First-principles data

formula  space group  case  lab value  functional  result
YLuNb2O8  P-1, triclinic  2/2 superlattice  -  hybrid DFT (HSE06)  theoretical density 6.625 g/cm3; mean nearest-neighbour (NN) spacing 1.940 Å; a-axis lattice constant 6.487 Å; b 6.487 Å; c lattice constant 7.575 Å; mean Y–neighbor distance (8 nearest neighbors) 2.352 Å
HfCr2  Fd-3m  -  a = 7.14 Å; HfCr2 (C14, P63/mmc): density = 10.2 g/cm³  DFT (r2SCAN)  theoretical density 10.69 g/cm3; mean nearest-neighbour (NN) spacing 2.638 Å; a-axis lattice constant 7.054 Å; mean Hf–neighbor distance (16 nearest neighbors) 2.957 Å
alpha-PtO2  P-3m1, trigonal  -  density = 10.2 g/cm³, a = 3.1, c = 4.14 Å  r²SCAN+rVV10  theoretical density 11.10 g/cm3; mean nearest-neighbour (NN) spacing 2.028 Å; a-axis lattice constant 3.122 Å; c lattice constant 4.025 Å; mean Pt–neighbor distance (6 nearest neighbors) 2.028 Å
Mo2SiP  P21/c, monoclinic  2/2 superlattice  -  DFT (r2SCAN)  theoretical density 7.084 g/cm3; mean nearest-neighbour (NN) spacing 2.479 Å; a-axis lattice constant 6.445 Å; b 6.437 Å; c lattice constant 5.672 Å; conventional-cell β 90.11 °
Ba2Au2GaSn  P21/c, monoclinic  2/2 superlattice  -  DFT (r2SCAN)  theoretical density 8.633 g/cm3; mean nearest-neighbour (NN) spacing 2.970 Å; a-axis lattice constant 9.958 Å; b 8.057 Å; c lattice constant 8.219 Å; conventional-cell β 90.32 °
BaSrAu2P2  I-4m2  1 + 1 superlattice  -  DFT (r2SCAN)  theoretical density 7.687 g/cm3; mean nearest-neighbour (NN) spacing 2.722 Å; a-axis lattice constant 4.408 Å; c lattice constant 15.14 Å; mean Sr–neighbor distance (12 nearest neighbors) 3.301 Å; mean Ba–neighbor distance (12 nearest neighbors) 3.418 Å
ScCu2  Imma  -  -  DFT (PBEsol)  theoretical density 6.348 g/cm3; mean nearest-neighbour (NN) spacing 2.504 Å; a-axis lattice constant 4.146 Å; b 6.182 Å; c lattice constant 7.024 Å; mean Sc–neighbor distance (16 nearest neighbors) 2.981 Å
BaSiGe  P2/c, monoclinic  2/2 superlattice  -  DFT (r2SCAN)  theoretical density 4.932 g/cm3; mean nearest-neighbour (NN) spacing 2.755 Å; a-axis lattice constant 5.381 Å; b 8.305 Å; c lattice constant 7.172 Å; conventional-cell β 90.12 °
delafossite CuGaO2  R-3m, rhombohedral  -  density = 6.034 g/cm³ (X-ray), a = 2.97, c = 17.17 Å (3-layer polytype, powder)  hybrid DFT (HSE06)  theoretical density 6.247 g/cm3; mean nearest-neighbour (NN) spacing 1.888 Å; a-axis lattice constant 2.980 Å; c lattice constant 17.14 Å; mean Ga–neighbor distance (6 nearest neighbors) 1.991 Å
FrCsPtH2  I4mm, tetragonal  1/1 superlattice  -  hybrid DFT (HSE06)  theoretical density 6.628 g/cm3; mean nearest-neighbour (NN) spacing 2.283 Å; a-axis lattice constant 4.524 Å; c lattice constant 13.54 Å; mean Fr–neighbor distance (5 nearest neighbors) 3.213 Å; mean Cs–neighbor distance (5 nearest neighbors) 3.218 Å
CuNiO2  Pmmm, orthorhombic  3/3 superlattice  -  DFT (r2SCAN)  theoretical density 6.299 g/cm3; mean nearest-neighbour (NN) spacing 1.890 Å; a-axis lattice constant 2.799 Å; b 2.871 Å; c lattice constant 15.18 Å; mean Cu–neighbor distance (4 nearest neighbors) 1.929 Å
ordered ZnSi0.5Ge0.5PSb  P1, triclinic  2/2 superlattice  -  hybrid DFT (HSE06)  theoretical density 4.758 g/cm3; mean nearest-neighbour (NN) spacing 2.393 Å; a-axis lattice constant 5.777 Å; b 5.777 Å; c lattice constant 11.23 Å; mean Si–neighbor distance (4 nearest neighbors) 2.426 Å
ordered Na0.5Li0.5ScS2  P3m1, trigonal  2/2 superlattice  -  DFT (r2SCAN)  theoretical density 2.675 g/cm3; mean nearest-neighbour (NN) spacing 2.631 Å; a-axis lattice constant 3.715 Å; c lattice constant 25.78 Å; mean Na–neighbor distance (6 nearest neighbors) 2.861 Å; mean Li–neighbor distance (6 nearest neighbors) 2.704 Å
Sr6Sn2O  P-3m1  -  -  DFT (PBEsol)  theoretical density 4.655 g/cm3; mean nearest-neighbour (NN) spacing 2.787 Å; a-axis lattice constant 7.300 Å; c lattice constant 6.022 Å; mean nearest-neighbor distance dNN(Sr) 2.548 Å
BaSrCaMg  Pm, monoclinic  2/2 superlattice  -  DFT (PBEsol)  theoretical density 2.813 g/cm3; mean nearest-neighbour (NN) spacing 3.624 Å; a-axis lattice constant 8.358 Å; b 4.175 Å; c lattice constant 9.789 Å; conventional-cell β 90.12 °
SnS2  I-42d  -  SnS2 (P-3m1): density = 4.5 g/cm³ (288 to 298 K)  DFT (r2SCAN)  theoretical density 3.518 g/cm3; mean nearest-neighbour (NN) spacing 2.409 Å; a-axis lattice constant 5.894 Å; c lattice constant 9.935 Å; mean Sn–neighbor distance (4 nearest neighbors) 2.409 Å